Calculated properties

orthorhombic HCdOF (010) in Pmn2$_{1}$, film thickness 11.0 Å; hybrid DFT (HSE06); calculated band gap: 3.94 eV
orthorhombic HgZn$_{3}$STe$_{3}$ (010) in Amm2, film thickness 17.0 Å; HISS; calculated band gap: 1.30 eV
orthorhombic Ca$_{3}$MgCuSe$_{5}$ in Imm2; PBEsol+DMFT; calculated band gap: 0.00 eV
PdAl$_{2}$, (110)-cut slab, around 15 angstroms thick, outermost aluminum swapped out for silicon; hybrid DFT (HSE06); calculated band gap: 0.00 eV
tetragonal Rb$_{2}$CdF$_{4}$ (001) in I4/mmm, film thickness 13.8 Å; LDA (VWN); calculated band gap: 3.71 eV
monoclinic PtS$_{2}$Cl$_{2}$ in C2/m; evGW0@r2SCAN; calculated band gap: 1.82 eV
rhombohedral Sr$_{2}$FeAuO$_{6}$ in R-3; hybrid DFT (HSE06) (remark: not the ground state); calculated band gap: 1.33 eV
rhombohedral Ti$_{7}$Sn$_{4}$ (10-11) in R-3m, film thickness 4.8 Å; DFT (PBEsol); calculated band gap: 0.00 eV
monoclinic V$_{2}$IrTe$_{6}$ (100) in C2/m, film thickness 9.6 Å; hybrid DFT (HSE06); calculated band gap: 0.00 eV
trigonal Ag$_{8}$Cu in P-31m; BEEF-vdW; calculated band gap: 0.00 eV
rhombohedral InBiSe$_{2}$ (10-10) in R-3m, film thickness 6.1 Å; hybrid DFT (HSE06); calculated band gap: 1.06 eV
tetragonal Nb$_{2}$WSi$_{2}$ (101) in P4/mbm, film thickness 9.3 Å; hybrid DFT (HSE06); calculated band gap: 0.00 eV
tetragonal SrSc$_{4}$Zn$_{5}$ (110) in P4/mmm, film thickness 4.8 Å; hybrid DFT (HSE06); calculated band gap: 0.00 eV
K2CdSnS4 in I-42m, (100) surface, 15.4 Å film; DFT (PBEsol); calculated band gap: 2.28 eV; vs measured: bulk K2CdSnS4 (monoclinic): band gap = 2.2 eV
monoclinic Ti$_{3}$Al$_{7}$ (110) in C2/m, film thickness 11.2 Å; DFT (r2SCAN); calculated band gap: 0.00 eV
orthorhombic LaYIrGa (010) in Amm2, film thickness 10.4 Å; r2SCAN+SOC; calculated band gap: 0.00 eV
SnF3 in Fm-3m, (001) surface, 13.0 Å film; DFT-LDA; calculated band gap: 2.79 eV
SrCu2As2 in P4/nmm, (100) surface, 10.6 Å film; hybrid DFT (HSE06); calculated band gap: 0.00 eV; vs measured: bulk SrCu2As2 (I4/mmm): band gap = 0 eV (a metal, no gap)
cubic RhPtGe in F-43m; DFT (PBEsol); calculated band gap: 0.00 eV
monoclinic NbMoS$_{2}$Se$_{2}$ in Cm, 2D sheet, N = 2 layers; HSEsol; calculated band gap: 0.00 eV
CrB-type niobium monoboride in Cmcm; vdW-DF2; calculated band gap: 0.00 eV; vs measured: band gap = 0 eV (a metal, no gap)
tetragonal AuCu$_{8}$ in I4/mmm; hybrid DFT (HSE06); calculated band gap: 0.00 eV
hexagonal Sc$_{4}$InSnC$_{2}$ (11-20) in P-6m2, film thickness 8.3 Å; r2SCAN+SOC; calculated band gap: 0.00 eV
monoclinic ScHfAu$_{4}$ in C2/m; DFT (PBEsol); calculated band gap: 0.00 eV
ScTe$_{4}$, (100)-cut slab, around 13 angstroms thick, outermost tellurium swapped out for selenium; hybrid DFT (HSE06); calculated band gap: 0.00 eV
Hf2NiP in P21/m, (010) surface, 5.3 Å film; hybrid DFT (HSE06); calculated band gap: 0.00 eV
tetragonal Pd$_{5}$Ni (110) in P4/mmm, film thickness 3.8 Å; HISS; calculated band gap: 0.00 eV
tetragonal Ga$_{2}$SnBi$_{2}$ (101) in I4/mmm, film thickness 7.5 Å; HISS; calculated band gap: 0.00 eV
orthorhombic TiSiC$_{2}$ in Pmc2$_{1}$; OFR2; calculated band gap: 0.67 eV
orthorhombic AsNF$_{2}$ in Cmc2$_{1}$; GLLB-SC; calculated band gap: 5.85 eV
Ta2VFe in Fm-3m; HISS; calculated band gap: 0.00 eV
monoclinic Be$_{2}$ZnHgS$_{4}$ in Pm; evGW0@r2SCAN; calculated band gap: 3.08 eV